Formula	Space group	Functional	Remark	Result	experiment
BaMgSeTe	R3m, No. 160	optB86b-vdW	doubtful	mean electron effective mass 0.17 electron masses	-
InN	-	r2SCAN	-	volume 16 Å³ per atom	volume = 15.39 Å³/atom (diffraction)